Simulation summary

Sn2Zn3SSe4 (Cm) | DFT-r2SCAN | volume 22 Å³ per atom
monoclinic silver telluride, -1.5% biaxial strain parallel to (001) | SevenNet-l3i5 (machine-learned potential) | volume 23 Å³ per atom [expt.: unstrained Ag2Te (P21/c): volume = 22.58 Å³/atom (295 K, diffraction)]
sodium zinc antimonide (P4/nmm) | PET-OMat-S (machine-learned potential) | volume 25 Å³ per atom [expt.: volume = 24.61 Å³/atom (diffraction)]
LaFe12B6 (R-3m) | DFT-PBE | volume 10 Å³ per atom
AlGaInN3 (Cmc21) | CHGNet 0.3.0 (machine-learned potential) | volume 13 Å³ per atom
thiospinel tricobalt tetrasulfide | RPBE | volume 15 Å³ per atom [expt.: volume = 14.91 Å³/atom (diffraction)]
TiTaSiGe (Pmm2) | DFT-PBEsol | volume 16 Å³ per atom
Ga2PAs (Cm), +1.2% biaxial strain parallel to (010) | DFT-PBEsol | volume 22 Å³ per atom
L12 Fe3Ge | DFT-PBE | volume 12 Å³ per atom [expt.: Fe3Ge (P63/mmc): volume = 12.21 Å³/atom (diffraction)]
Bi4Pt4Y3La (Cm), -1.2% biaxial strain parallel to (001) | PET-OMAD-S (machine-learned potential) | volume 25 Å³ per atom
CdZn3S3Se (Amm2) | DFT (LDA) | volume 21 Å³ per atom
orthorhombic tridymite (silica) (C2221), +2.4% axial strain in the [100] direction | Tersoff (force field) | volume 16 Å³ per atom [expt.: unstrained SiO2 (C2221): volume = 15.08 Å³/atom (diffraction)]
PZO (Pm-3m), under an applied pressure of 5 GPa | DFT-PBEsol | volume 14 Å³ per atom [expt.: PbZrO3 (Pbam) at ambient pressure: volume = 14.27 Å³/atom (100 K, diffraction)]
maricite NaMnPO4 (Pnma), -1% biaxial strain in the (100) plane | DFT-PBEsol (remark: not the ground state) | volume 12 Å³ per atom [expt.: unstrained NaMnPO4 (Pnma): volume = 11.46 Å³/atom (diffraction)]
Sn (Pm-3m), at 0.5 GPa | DFT-PBE | volume 29 Å³ per atom [expt.: Sn (I41/amd) at ambient pressure: volume = 27.05 Å³/atom (diffraction)]
GaInSc2O6 (R3), -0.75% biaxial strain parallel to (0001) | PET-OMat-S (machine-learned potential) | volume 12 Å³ per atom
Mo2WTaN4 (P3m1), +0.5% axial strain in the [0001] direction | DFT-PBEsol | volume 10 Å³ per atom
Ti2HfSrBa2O9 (Cmmm), -1% biaxial strain parallel to (001) | MACE-MPA-0 (machine-learned potential) | volume 13 Å³ per atom
AuSn2Sb2 (P-3m1), at 2 GPa | PET-MAD-S 1.6 (machine-learned potential) | volume 25 Å³ per atom
ZnMgO2 (P-4m2), +1.5% biaxial strain parallel to (001) | DFT-PBE | volume 12 Å³ per atom
δ′-niobium nitride | DFT-PBE | volume 11 Å³ per atom [expt.: volume = 10.55 Å³/atom (diffraction)]
SnPb3SeTe3 (P4/mmm), +0.5% axial strain in the [110] direction | PET-OMAD-S (machine-learned potential) | volume 32 Å³ per atom
GeBi2S2Te2 (Cm) | MACE-MPA-0 (machine-learned potential) | volume 31 Å³ per atom
KTO (Pm-3m), +3% axial strain in the [110] direction | MACE-MPA-0+D3(BJ) (machine-learned potential) | volume 13 Å³ per atom [expt.: unstrained KTaO3 (Pm-3m): volume = 12.69 Å³/atom (298 K, diffraction)]
NbZrPb2O6 (P4/mmm) | MACE-MPA-0 (machine-learned potential) | volume 14 Å³ per atom
PtNi4Si10 (R-3m) | revPBE | volume 14 Å³ per atom
Ni3PtGeSi3 (Pm) | DFT-PBEsol | volume 13 Å³ per atom
PbSnSeTe (P4/mmm), +1.5% axial strain in the [001] direction | DFT-r2SCAN | volume 32 Å³ per atom
Ti2SiGe (Pmmm), +0.8% axial strain in the [100] direction | MACE-MPA-0 (machine-learned potential) | volume 15 Å³ per atom
rocksalt scandium arsenide | PET-OMat-S (machine-learned potential) | volume 21 Å³ per atom [expt.: volume = 20.39 Å³/atom (diffraction)]
Pt2Ge (P63/mmc), under an applied pressure of 20 GPa | DFT (LDA) | volume 14 Å³ per atom
A7 antimony, under an applied pressure of 4.5 GPa | DFT-PBEsol | volume 27 Å³ per atom [expt.: Sb (R-3m) at ambient pressure: volume = 30.21 Å³/atom (299 K, diffraction)]